Calculated properties

gamma-GeSe [P63mc] by r²SCAN+rVV10 → bulk modulus 24.6 GPa [experiment: GeSe (Pnma): bulk modulus = 37.9 GPa]